Simulation summary

Calculations on rhombohedral F6MnSi in R-3, rhombohedral with r2SCAN+U yield a cell volume per atom of 11.9 Å³ per atom.
With DFT (r2SCAN), we obtain for trigonal LiScTe2 in P-3m1, trigonal a cell volume per atom of 26.0 Å³ per atom.
With rev-vdW-DF2, we obtain for rhombohedral Sb2Se4Si in R-3m, rhombohedral a cell volume per atom of 25.2 Å³ per atom.
Calculations on CaAl2O4 in P63 with DFT (r2SCAN) yield a cell volume per atom of 12.8 Å³ per atom. Measurements on CaAl2O4 (P21/c) find a volume of 12.76 Å³/atom (diffraction).
With r2SCAN+D4, we obtain for orthorhombic IrTaTe4 in Pmn21, orthorhombic a cell volume per atom of 27.0 Å³ per atom.
Calculations on KZr4Te8 in R-3m with r2SCAN+rVV10 yield a cell volume per atom of 36.4 Å³ per atom.
Calculations on LaP7 in P21/c with hybrid DFT (HSE06) yield a cell volume per atom of 20.3 Å³ per atom.
Calculations on monoclinic CaF10Ti2 in C2/m, monoclinic with PBE0 yield a cell volume per atom of 16.6 Å³ per atom.
Calculations on Ga8P8Se31S in P1 with optB86b-vdW yield a cell volume per atom of 27.4 Å³ per atom.
Calculations on monoclinic MoO5Pa in C2/c, monoclinic with DFT (r2SCAN) yield a cell volume per atom of 13.8 Å³ per atom.
Calculations on cubic Cu5FeO8 in F-43m, cubic with r2SCAN+U+rVV10 yield a cell volume per atom of 10.0 Å³ per atom.
With DFT (r2SCAN), we obtain for cubic Bi3O6Sc in Ia-3, cubic a cell volume per atom of 15.8 Å³ per atom.
Calculations on tetragonal Pd5SbY in P4/mmm, tetragonal with DFT (r2SCAN) yield a cell volume per atom of 18.1 Å³ per atom.
Calculations on trigonal NiS4V2 in P-3m1, trigonal with r2SCAN+U+rVV10 yield a cell volume per atom of 16.3 Å³ per atom.
With DFT (r2SCAN), we obtain for K6PdGe2 in R-3m a cell volume per atom of 35.5 Å³ per atom.
With r2SCAN+rVV10, we obtain for monoclinic In5Te6 in C2/m, monoclinic a cell volume per atom of 30.4 Å³ per atom.
Calculations on Ba2RhAg in P63/mmc with vdW-DF-cx yield a cell volume per atom of 36.5 Å³ per atom.
With DFT (r2SCAN), we obtain for epsilon-HfH2 in I4/mmm a cell volume per atom of 8.6 Å³ per atom. As measured, HfH2 (I4/mmm) has a volume of 8.77 Å³/atom (diffraction).
With r2SCANh, we obtain for rhombohedral Cu6GeS42Si5Y18 in R3, rhombohedral a cell volume per atom of 20.1 Å³ per atom.
Calculations on hexagonal CsI3Mg in P63/mmc, hexagonal with r2SCAN+rVV10 yield a cell volume per atom of 40.1 Å³ per atom.
Calculations on Cu2CdGeSe2S2 in C2 with DFT (r2SCAN) yield a cell volume per atom of 21.3 Å³ per atom.
With r2SCAN+U, we obtain for tetragonal Cu32Hg15O64Pb in I-4, tetragonal a cell volume per atom of 11.1 Å³ per atom.
With DFT (r2SCAN), we obtain for orthorhombic Cu4Ga4Ti3 in Immm, orthorhombic a cell volume per atom of 14.5 Å³ per atom.
Calculations on tetragonal GeTa3 in P42/n, tetragonal with DFT-PBEsol yield a cell volume per atom of 17.0 Å³ per atom.